Computed values

With r2SCAN, we obtain for HfFeSi in Pnma an enthalpy of formation of -0.69 eV per atom.
Calculations on Zr2Ta3Si4 in Pnma with r2SCAN yield a magnetic moment of 0.00 μB per atom.
Calculations on the (110) surface of Nb5S4 in I4/m with r2SCAN+rVV10 yield a surface formation energy of 1.14 J m-2.
Calculations on ZrPt in Cmcm with r2SCAN+rVV10 yield a cell volume per atom of 18.9 A^3/atom. In the lab, ZrPt (Pm-3m) shows a volume of 18.13 Å³/atom (diffraction).
With r2SCAN, we obtain for Ti5WC6 in C2/m a shear modulus G of 215 GPa and a Young modulus of 515 GPa.
Calculations on Rb2Cd2O3 in P2_1/c with r2SCAN yield an optical dielectric constant calculated with r2SCAN of 4.25.
With r2SCAN, we obtain for CuAl8 in I4/mmm an enthalpy of formation of -0.02 eV per atom.
With r2SCAN+D4, we obtain for a (311)-oriented BiSe2 surface in C2/m a surface formation energy of 0.39 J m-2.
Calculations on the (100) surface of InGa2AlO6 in Cm with r2SCAN yield a surface formation energy of 0.73 J m-2.
Calculations on TbMn4Al8 in I4/mmm with r2SCAN (remark: 4f moments left out) yield a maximum on-site magnetic moment of 2.75 μB, a volume magnetization μ_0M of 0.00 T, a magnitude of the spin polarization at the Fermi level of 0.00 % and an energy of the lowest non-ferromagnetic order relative to the ferromagnetic state of -21 meV per magnetic atom.
Calculations on Sr2Cu5Al5 in Cmmm with r2SCAN yield an enthalpy of formation of -0.27 eV per atom.
Calculations on Tl2Cu2SnS4 in Fmm2 with the study of doping limits (r2SCAN+rVV10, against HSE06's band edges) yield an n-type doping limit (E_CBM − E_F) of 0.10 eV.
With r2SCAN+rVV10, we obtain for interstitial Na in Mg3ZnTe4 in P-43m a relaxation volume of one Na interstitial of 21.7 Å³ and a total magnetic moment of the cell with one extra Na atom relative to the pristine cell of 0.00 μB.
With r2SCAN+U, we obtain for Magnéli phase V9O17 a theoretical density of 4.65 g/cm3 and a decomposition energy ΔE_d (compound minus competing phases) of 3 meV atom⁻¹.
Calculations on Cu2HgSnTe2Se2 in Fmm2 with HSE06 yield a calculated direct gap E_g^dir of 0.16 eV and a calculated E_gap with SO coupling of 0.05 eV.
Calculations on Ba3ZnNb2O9 in P-3m1 (face: (0 0 1)) with a learned potential, on slabs that it relaxed and DFT didn't yield an average surface energy of the equilibrium crystal shape from slabs relaxed with a machine-learned potential rather than DFT of 1.17 J m-2, an area fraction of the dominant facet family in the Wulff shape (MLIP-relaxed slabs, no DFT relaxation) of 39 %, a flatness of the Wulff polyhedron based on surface slabs relaxed only with a machine-learned force field of 1.14, an elongation of the Wulff construction from slabs optimized with a machine learning interatomic potential but not with DFT of 1, a sphericity of the equilibrium crystal shape from slabs relaxed with a machine-learning potential rather than DFT of 0.96 and an area fraction of {001} facets in the Wulff shape (MLIP-relaxed slabs, no DFT relaxation) of 3 %.
With r2SCAN+rVV10, we obtain for Ti3Se4 in P6_3/m a contribution of {0001} to the surface area of the equilibrium crystal shape (ECS) of 0.0 %.
Calculations on NdMgCu4 in F-43m with r2SCAN (remark: 4f levels left out) yield a calculated energy band gap of 0.00 eV.
Calculations on a (211)-oriented Al4SnBi2Te surface in I-42m with r2SCAN+rVV10 yield a surface formation energy of 0.69 J m-2.
Calculations on Cr2SnTeO8 in Cmmm with r2SCAN+U yield a magnetic moment of 0.00 μB per atom.
Calculations on AgMg2InSe4 in Pmn21 with r2SCAN+U, scaled to measurement yield a r²SCAN+U emission energy E_em of Mn²⁺ of 2.18 eV.
With r2SCANh, we obtain for ordered MgSn0.9375Ge0.0625O3 in R3 a magnetic moment of 0.00 μB per atom.
With r2SCAN, we obtain for the (110) surface of Fe5Ga3Ge2 in C2/m a work function φ of 4.38 eV.
Calculations on a (100)-oriented NaCdBi surface in Pnma with r2SCAN+rVV10 yield a surface formation energy of 0.41 J m-2.